Simulation summary

PET-OMAD-S (machine-learned potential) run on SnPb4Se5 (I-4m2) (remark: without LO-TO splitting) finished: highest phonon wavenumber at q = 0 (without LO–TO splitting) = 145 cm^-1 [expt.: Pb0.8Sn0.2Se (alloy, Fm-3m): highest zone-centre phonon = 49 cm⁻¹ (film, 300 K, infrared reflectance)]
PW91 run on GaAs, lattice fixed to that of GaP (remark: without LO-TO splitting) finished: highest phonon wavenumber at q = 0 (without LO–TO splitting) = 295 cm^-1 [expt.: unstrained GaAs (F-43m): highest zone-centre phonon = 269 cm⁻¹ (far-infrared ellipsometry)]
r2SCAN+D3(BJ) run on SiBr3 (C2/m, No. 12), [100]–[010] shear strain: +1.12% (remark: without LO-TO splitting) finished: highest phonon wavenumber at q = 0 (without LO–TO splitting) = 554 cm^-1
MACE-MPA-0 (machine-learned potential) run on In3GaSb4 (P-43m, No. 215) (remark: without LO-TO splitting) finished: highest phonon wavenumber at q = 0 (without LO–TO splitting) = 187 cm^-1
GFN1-xTB (tight binding) run on Si2GeSn (P3m1, No. 156), (0001) in-plane biaxial strain of -2% (remark: without LO-TO splitting) finished: highest phonon wavenumber at q = 0 (without LO–TO splitting) = 379 cm^-1
PET-OMat-S (machine-learned potential) run on rock-salt TiN (Fm-3m), -2% uniaxial strain along [001] (remark: without LO-TO splitting) finished: highest phonon wavenumber at q = 0 (without LO–TO splitting) = 542 cm^-1
GGA-PBE run on HgTe (F-43m), -1.6% uniaxial strain along [110] (remark: without LO-TO splitting) finished: highest phonon wavenumber at q = 0 (without LO–TO splitting) = 99 cm^-1 [expt.: HgTe (zinc blende, F-43m): highest zone-centre phonon = 116 cm⁻¹ (film, 1.5 K, resonant Raman scattering)]
PET-MAD-S 1.6 (machine-learned potential) run on SnSi3 (Fmm2, No. 42), uniaxial strain ∥ [001]: +3%, transverse dimensions constant (remark: without LO-TO splitting) finished: highest phonon wavenumber at q = 0 (without LO–TO splitting) = 446 cm^-1
GGA-PBEsol run on WSeTe, sheet (remark: without LO-TO splitting) finished: highest phonon wavenumber at q = 0 (without LO–TO splitting) = 279 cm^-1
GFN1-xTB (tight binding) run on Cu2HgCl4 (I-42m, No. 121) (remark: doubtful: it relaxed to a cell whose proportions differ from the given one's by over 8%; without LO-TO splitting) finished: highest phonon wavenumber at q = 0 (without LO–TO splitting) = 246 cm^-1
MACE-MPA-0 (machine-learned potential) run on B2 RuAl, (001) in-plane biaxial strain of +1% (remark: without LO-TO splitting) finished: highest phonon wavenumber at q = 0 (without LO–TO splitting) = 278 cm^-1
GGA-PBE run on TiO2 (P42/nmc, No. 137) (remark: without LO-TO splitting) finished: highest phonon wavenumber at q = 0 (without LO–TO splitting) = 638 cm^-1 [expt.: TiO2 (rutile, P42/mnm): highest zone-centre phonon = 826 cm⁻¹ (B2g, highest Raman-active mode)]
PET-OMat-S (machine-learned potential) run on MnFe2Co2Ni7 (Pmmm, No. 47) (remark: without LO-TO splitting) finished: highest phonon wavenumber at q = 0 (without LO–TO splitting) = 280 cm^-1
GGA-PBEsol run on Sc4BN5 (C2/m, No. 12) (remark: without LO-TO splitting) finished: highest phonon wavenumber at q = 0 (without LO–TO splitting) = 678 cm^-1
PET-OMAD-S (machine-learned potential) run on WSe3 (P4/nmm, No. 129) (remark: without LO-TO splitting) finished: highest phonon wavenumber at q = 0 (without LO–TO splitting) = 329 cm^-1
AM05 run on InSe, two-dimensional crystal, in-plane εxx = εyy = -0.5% (remark: without LO-TO splitting) finished: highest phonon wavenumber at q = 0 (without LO–TO splitting) = 229 cm^-1
GFN1-xTB (tight binding) run on MoSSe, two-dimensional crystal, in-plane εxx = εyy = +4.8% (remark: without LO-TO splitting) finished: highest phonon wavenumber at q = 0 (without LO–TO splitting) = 354 cm^-1
PET-OMat-S (machine-learned potential) run on InBeP (P4/nmm, No. 129) (remark: without LO-TO splitting) finished: highest phonon wavenumber at q = 0 (without LO–TO splitting) = 520 cm^-1
GGA-PBE run on TaP (P63/mmc, No. 194), under an applied pressure of 7.5 GPa (remark: without LO-TO splitting) finished: highest phonon wavenumber at q = 0 (without LO–TO splitting) = 436 cm^-1 [expt.: TaP (I41md) at ambient pressure: highest zone-centre phonon = 411 cm⁻¹ (single crystal, Raman at room temperature)]
GGA-PBEsol run on LaYO3 (P3m1, No. 156) (remark: without LO-TO splitting) finished: highest phonon wavenumber at q = 0 (without LO–TO splitting) = 492 cm^-1
PBE+D4 run on Al2PAs (R3m) (remark: without LO-TO splitting) finished: highest phonon wavenumber at q = 0 (without LO–TO splitting) = 425 cm^-1
GGA-PBEsol run on Pt2Si (I4/mmm, No. 139), (001) in-plane biaxial strain of -1% (remark: without LO-TO splitting) finished: highest phonon wavenumber at q = 0 (without LO–TO splitting) = 352 cm^-1
GGA-PBE run on Ga3P2As (P3m1, No. 156) (remark: without LO-TO splitting) finished: highest phonon wavenumber at q = 0 (without LO–TO splitting) = 354 cm^-1
PET-OMat-S (machine-learned potential) run on Ni3Cu3Sn2 (Pm, No. 6) (remark: without LO-TO splitting) finished: highest phonon wavenumber at q = 0 (without LO–TO splitting) = 236 cm^-1
MACE-MPA-0 (machine-learned potential) run on Fe2CoNi2 (I4mm) (remark: without LO-TO splitting) finished: highest phonon wavenumber at q = 0 (without LO–TO splitting) = 241 cm^-1
DFT-LDA run on PtNiSi (F-43m, No. 216), under an applied pressure of 2.5 GPa (remark: without LO-TO splitting) finished: highest phonon wavenumber at q = 0 (without LO–TO splitting) = 296 cm^-1
GGA-PBE run on GaAlSb2 (Pmc21, No. 26), [100]–[010] shear strain: +5.4% (remark: without LO-TO splitting) finished: highest phonon wavenumber at q = 0 (without LO–TO splitting) = 309 cm^-1
GGA-PBEsol run on MgScAlO4 (R3m), at 2 GPa (remark: without LO-TO splitting) finished: highest phonon wavenumber at q = 0 (without LO–TO splitting) = 730 cm^-1 [expt.: MgScAlO4 (alloy, R-3m) at ambient pressure: highest zone-centre phonon = 840 cm⁻¹ (polarised Raman scattering)]
PBE+D3(BJ) run on PtS2 (P-3m1, No. 164) (remark: without LO-TO splitting) finished: highest phonon wavenumber at q = 0 (without LO–TO splitting) = 334 cm^-1 [expt.: PtS2 (P-3m1): highest zone-centre phonon = 343 cm⁻¹ (film, Raman)]
GGA-PBEsol run on In2GaP3 (I-4m2), -1% biaxial strain in the (001) plane (remark: without LO-TO splitting) finished: highest phonon wavenumber at q = 0 (without LO–TO splitting) = 347 cm^-1
PET-OMAD-S (machine-learned potential) run on Hf3InN4 (Pm-3m, No. 221) (remark: without LO-TO splitting) finished: highest phonon wavenumber at q = 0 (without LO–TO splitting) = 494 cm^-1
DFT-LDA run on 4H-Ge (P63/mmc), +3% biaxial strain in the (10-10) plane (remark: without LO-TO splitting) finished: highest phonon wavenumber at q = 0 (without LO–TO splitting) = 284 cm^-1 [expt.: unstrained Ge (diamond type, Fd-3m): highest zone-centre phonon = 301 cm⁻¹ (Raman scattering)]